Computed values

GGA-PBEsol predicts that Sn2SrSi2 (P-3m1, #164) has a bulk modulus of 45 GPa.
PBE+D3 gives tetragonal lithium indium oxide a volume of 11.2 Å³ per atom.
HSE06@PBE predicts that ordered Cd0.5Zn0.5Se (P-4m2, #115) has a calculated smallest direct gap of 1.721 eV. Measurements on Cd0.5Zn0.5Se (alloy, F-43m) find a band gap of 2.1 eV (experimental value quoted from Adachi's 2009 compilation).
r²SCAN predicts that In2ScN3 (P-3m1) has an electron effective mass of 0.17 electron masses.
DFT-LDA gives Hg2Y (P6/mmm, #191) (lattice parameters set to LaHg2 values) a calculated band gap of 0.00 eV.
r²SCAN gives CrB-type nickel monoboride a phonon-limited resistivity at 300 K of 9.8 μΩ cm. In experiments on it, the resistivity is 50 μΩ cm (295 K).
PW91 gives zinc-blende CdTe (F-43m) (+3.6% biaxial strain in the (001) plane, other dimensions held) an electron effective mass of 0.04 electron masses. As measured, unstrained CdTe (zincblende, F-43m) has an electron mass of 0.096 m_e (298 K).
r²SCAN gives fluorite-type copper dialuminide an electron-phonon coupling constant λ of 0.268 and an electrons' mean free path at 300 K of 24.10 nm.
GGA-PBEsol gives hexagonal lithium phosphide (P63/mmc, #194) (ε_biax = +2% in the (0001) plane, all other strains zero) a calculated smallest direct gap of 2.048 eV.
GLLB-SC gives ordered Mg0.5Cd0.5S (P3m1, #156) (uniaxial strain ε = -1.5% along [0001]) a calculated smallest direct gap of 3.715 eV.
HSE06@PBE gives InBPSb (R3m, #160) (biaxially strained by +1.5% in the (0001) plane) a calculated smallest direct gap of 1.156 eV.
GGA-PBEsol gives TaMoC2 (P-3m1, #164) a density of states within about 0.2 eV of the Fermi level of 0.561 states/eV per atom, a mean Fermi velocity of 3.946 10⁵ m/s, a shear modulus (Hill average) of 203.0 GPa, a Young's modulus (Hill average) of 506.7 GPa, an elastic constant C11 of 539.3 GPa and an elastic constant C12 of 149.2 GPa.
DFT-LDA predicts that CuAl3 (Pm-3m, #221) has a density of states within about 0.4 eV of the Fermi level of 0.350 states/eV per atom.
HSE06@PBE predicts that GaAlN2 (R3m) (+0.5% uniaxial strain along [1-100]) has a calculated smallest direct gap of 3.970 eV.
PET-OMAD-S (machine-learned potential) predicts that SnHfO4 (I41md, #109) has a shear modulus (Hill average) of 73.90 GPa, a Young's modulus (Hill average) of 197.2 GPa, a highest zone-centre vibration of the computed cell of 761.2 cm⁻¹, an energy of mixing from SnO2 and HfO2 in the P42/mnm structure of 25.96 meV/atom, a Poisson's ratio (Hill average) of 0.334 and a longitudinal speed of sound in a polycrystal of 6.045 km/s.
DFT-LDA gives galena (lead(II) sulfide) (at 3 gigapascals) a volume of 23.8 Å³ per atom. As measured, PbS (Fm-3m) at ambient pressure has a volume of 26.06 Å³/atom (250 K, diffraction).
GGA-PBEsol predicts that α-Ti (P63/mmc) (at 10 GPa) has an elastic constant C13 of 112.5 GPa, an elastic constant C33 of 245.6 GPa, an elastic constant C44 of 39.86 GPa, a Poisson's ratio (Hill average) of 0.363, a longitudinal speed of sound in a polycrystal of 6.451 km/s and a transverse speed of sound in a polycrystal of 2.988 km/s. In experiments on Ti (P63/mmc) at ambient pressure, the Poisson's ratio is 0.34 (>99% pure), the longitudinal speed of sound is 6.07 km/s (polycrystal, 295 K) and the transverse speed of sound is 3182 m/s (293 K). In experiments on Ti (hcp, P63/mmc) at ambient pressure, the C33 is 181 GPa and the C44 is 46.7 GPa (single crystal, 298 K). In experiments on Ti (α, hexagonal close-packed, P63/mmc) at ambient pressure, the C13 is 69 GPa (single crystal, 298 K, adiabatic).
mBJ gives TiSi2C3 (P3m1, #156) (ε_biax = +1.5% in the (0001) plane, all other strains zero) a calculated band gap of 1.66 eV.
GGA-PBEsol gives bcc tantalum metal (ε_biax = +1% in the (001) plane, all other strains zero) a calculated band gap of 0.00 eV. In experiments on unstrained Ta (Im-3m), the band gap is 0 eV (a metal, no gap).
PET-OMAD-S (machine-learned potential) gives KF (Fm-3m) a volume of 18.7 Å³ per atom. In the lab, it shows a volume of 19.11 Å³/atom (diffraction).
PET-OMat-S (machine-learned potential) gives cubic Laves phase Zn2Hf (biaxially strained by +1.6% in the (001) plane) a volume of 16.9 Å³ per atom. As measured, unstrained Zn2Hf (Fd-3m) has a volume of 16.34 Å³/atom (diffraction).
DFT-LDA predicts that PbZnY (F-43m, #216) (lattice parameters set to YAuPb values) has a density of states within about 0.2 eV of the Fermi level of 0.616 states/eV per atom and a mean Fermi velocity of 5.556 10⁵ m/s.
r²SCAN predicts that D022 niobium trialuminide (at 15 gigapascals) (remark: doubtful) has a density of states within about 0.2 eV of the Fermi level of 0.101 states/eV per atom.
GGA-PBE gives L12 hafnium trialuminide (Pm-3m, #221) a density of states within about 0.2 eV of the Fermi level of 0.443 states/eV per atom and a mean Fermi velocity of 8.045 10⁵ m/s.